{"compound": "CaW₂O₆", "space_group": "P3̄1m", "method": "PET-OMAD-S (machine-learned potential)", "mean atomic volume [Å³ per atom]": 12.9}
{"compound": "PtNb2Se6", "space_group": "C2/m", "system": "at 2 GPa", "method": "r2SCAN+rVV10", "calculated bandgap [eV]": 0.00}
{"compound": "1T-SnSe₂", "method": "r2SCAN+D3(BJ)", "theoretical density [g/cc]": 5.823, "nearest-neighbor distance averaged over all atoms [Å]": 2.712, "a [Å]": 3.825, "unit cell dimension c [Å]": 6.226, "mean bond length between the Sn site and its 2 nearest neighbours [Å]": 2.712, "expt.": "density = 6.01 g/cm³ (trigonal), a = 3.811, c = 6.137 Å (powder X-ray diffraction)"}
{"compound": "C₆H₄Br₂S", "space_group": "P2₁/c", "system": "at 1 GPa", "method": "DFT-LDA", "remark": "doubtful", "electron effective mass m* [m₀]": 5.23}
{"compound": "NpPd₂Si₂", "space_group": "I4/mmm", "method": "MACE-MPA-0 (machine-learned potential)", "remark": "not the ground state", "C44 [GPa]": 64.93, "ν_VRH": 0.330, "polycrystalline longitudinal elastic wave velocity v_l [km/s]": 4.532, "polycrystalline shear wave velocity [km/s]": 2.283, "elastic Debye temperature θ_D [K]": 295.3}
{"compound": "CrCo2", "space_group": "Cm", "system": "at 4 GPa", "method": "DFT (PBEsol)", "magnetization M [Bohr magnetons per atom]": 0.12}
{"compound": "PbGe₃SSe₃", "space_group": "Cm", "system": "-2.25% uniaxial strain along [010]", "method": "vdW-DF2", "mean atomic volume [Å³ per atom]": 28.6}
{"compound": "Ca₂Sn₃O₈", "space_group": "C2/m", "method": "SevenNet-l3i5 (machine-learned potential)", "bulk modulus B [GPa]": 106}
{"compound": "alpha-KrF2", "space_group": "I4/mmm", "system": "at 1 GPa", "method": "HSE06+D3", "remark": "doubtful", "hole effective mass m_h* harmonically averaged over directions [m₀]": 3.148}
{"compound": "Pd₆CuAl₂", "space_group": "Fmmm", "method": "r2SCAN+rVV10", "near-Fermi-level density of states (DOS, window half-width ≈ 0.2 eV) [states/eV per atom]": 0.317}
{"compound": "BeCd₃Te₄", "space_group": "I4̄2m", "system": "+2.25% shear strain between [100] and [001]", "method": "HSE06 hybrid DFT", "calculated bandgap [eV]": 1.96}
{"compound": "In₃GaN₄", "space_group": "I4̄2m", "method": "r2SCAN meta-GGA", "elastic Debye temperature θ_D [K]": 426.8}